Benchmark for CsYZnSe3 (Cmcm)

### Band gap
| source | value | notes |
|---|---|---|
| MS2 | 2.53 eV | calculated |
| r2SCAN+D4 | 2.62 eV | calculated |
| TASK, on the r2SCAN+rVV10 structure | 3.48 eV | calculated |
| PBE0 | 3.80 eV | calculated |
| r2SCAN | 2.64 eV | calculated |
| GW (G₀W₀@r2SCAN) | 3.79 eV | calculated |
| G0W0 with spin-orbit coupling | 3.72 eV | calculated |
| PBE | 2.14 eV | calculated |
| evGW0, on the r2SCAN+rVV10 structure | 4.00 eV | calculated |
| GLLB-SC, on the r2SCAN+rVV10 structure | 3.80 eV | calculated |
| r2SCAN0, on the r2SCAN+rVV10 structure | 4.01 eV | calculated |
| LDA | 1.95 eV | calculated |
| PBEsol | 2.06 eV | calculated |
| mTASK, on the r2SCAN+rVV10 structure | 3.82 eV | calculated |
| expt. | 2.41 eV | orthorhombic, single crystal, (010) face |
| expt. | 2.29 eV | (001) face, optical |

### Density
| source | value | notes |
|---|---|---|
| r2SCAN | 4.75 g/cm³ | calculated |
| PBE | 4.64 g/cm³ | calculated |
| r2SCAN+rVV10 | 4.9 g/cm³ | calculated |
| HSE06 | 4.7 g/cm³ | calculated |
| expt. | 4.864 g/cm³ | orthorhombic, single crystal, 153 K, X-ray density |

### Volume
| source | value | notes |
|---|---|---|
| HSE06 | 30.84 Å³/atom | calculated |
| revPBE | 32.8 Å³/atom | calculated |
| r2SCAN | 30.54 Å³/atom | calculated |
| rev-vdW-DF2 | 29.67 Å³/atom | calculated |
| PBE0 | 30.8 Å³/atom | calculated |
| BEEF-vdW | 31.77 Å³/atom | calculated |
| revPBE+D3 | 29.28 Å³/atom | calculated |
| LDA | 27.8 Å³/atom | calculated |
| PBEsol | 29.17 Å³/atom | calculated |
| vdW-DF2 | 32.83 Å³/atom | calculated |
| rVV10 | 30.5 Å³/atom | calculated |
| r2SCAN50 | 30.3 Å³/atom | calculated |
| PBE | 31.25 Å³/atom | calculated |
| r2SCAN0 | 30.46 Å³/atom | calculated |
| expt. | 29.82 Å³/atom | 153 K, diffraction |